- KNiCl3 (Pm-3m, #221): PBEsol (remark: not the ground state; doubtful) mean atomic volume 20.3 Å³ per atom; vs measured: KNiCl3 (P63cm): volume 23.80 Å³/atom (diffraction)